DFT results

NiAs2O4 (space group P42/mbc) was studied in PBEsol, where its mean atomic volume equals 13.4 Å³/atom.

AlGa$_2$N$_3$ (space group P6$_3$mc, #186) was studied in SevenNet-0 (machine-learned potential), where its elastic stiffness coefficient c$_{44}$ equals 86.73 GPa.

Within PBEsol, In$_2$PAs (space group P$\bar{4}$m2, #115) is found to have a bulk modulus B$_0$ of 58 GPa.

CuLiO (space group I4/mmm, #139) was studied in PBEsol, where its formation enthalpy equals -1.20 eV per atom. In experiments on it, the formation enthalpy is -391.9 kJ/mol (powder, 298 K, oxide melt drop solution calorimetry).